Calculated properties

At the r2SCAN level, trigonal MoPt2Au2 in P-3m1, trigonal (under uniaxial strain of +2% in the [1-100] direction) shows a ⟨ε_⊥⟩ of -0.832 %.
At the r2SCAN level, tetragonal Rh5Cd in P4/mmm, tetragonal (under uniaxial strain of +2.4% in the [110] direction) shows a computed bandgap of 0.00 eV.
At the r2SCAN level, rhombohedral Na2CaGeCl6 in R3, rhombohedral (under 1 GPa pressure) shows a static dielectric constant of 12.4.
According to PBEsol, rhombohedral Mg2CdZn2Te5 in R3m, rhombohedral has an average volume per atom of 31.3 A^3/atom.
At the HSE06 level, rhombohedral Ta2CoAl3 in R-3m, rhombohedral (under 5 GPa pressure) shows an average volume per atom of 14.1 A^3/atom.
According to HSEsol, rutile-type magnesium hydride (under 1.5 GPa pressure) has a computed direct gap E_g,dir of 5.729 eV.
In experiments on SrZn2P2 (P-3m1), a = 4.1 Å (powder, Guinier X-ray diffraction). At the PBEsol level, trigonal SrZn2P2 in P-3m1, trigonal shows a cell length a of 4.048 Å, a unit cell dimension c of 7.020 Å, a calculated density of 4.672 g cm⁻³, an average nearest-neighbor distance of 2.551 Å, a min. Zn–1NN distance of 2.432 Å and a largest Zn–ligand distance in the first coordination shell of 2.497 Å.
According to DD-RSH-CAM, trigonal Ga3Al3P5As in P3m1, trigonal has a computed direct gap E_g,dir of 2.391 eV.
According to PBEsol, tetragonal Ti3Pt5 in P4/mmm, tetragonal has a density of electronic states g(E) within roughly 0.2 eV on either side of the Fermi level of 0.477 states/eV per atom.
According to PBEsol, orthorhombic Rb2PdP2 in Cmcm, orthorhombic has an average volume per atom of 28.0 A^3/atom.
At the rVV10 level, AgAuCl4 in C2/c (+1% biaxial strain in the (001) plane) shows an E(ε) − E(0) of 0.283 meV per atom and a half-trace of the in-plane stress tensor (compression negative) of 0.181 GPa.
According to WC, orthorhombic SiGe5 in Imm2, orthorhombic has an E_f of 0.01 eV/atom.
At the LDA level, monoclinic CuAl3 in P21/m, monoclinic (same cell size and shape as AgAl3) shows a density of electronic states g(E) within roughly 0.2 eV on either side of the Fermi level of 0.352 states/eV per atom.
According to r²SCAN+rVV10, tetragonal Cs2KRbTe2 in P-4m2, tetragonal has an E_f of -1.19 eV/atom.
At the HSE06 level, rhombohedral TiIr3O8 in R-3, rhombohedral shows a density of electronic states g(E) within roughly 0.4 eV on either side of the Fermi level of 0.332 states/eV per atom.
According to HSEsol, tetragonal ordered CaS0.25Se0.75 in P4/mmm, tetragonal has a computed bandgap of 2.98 eV.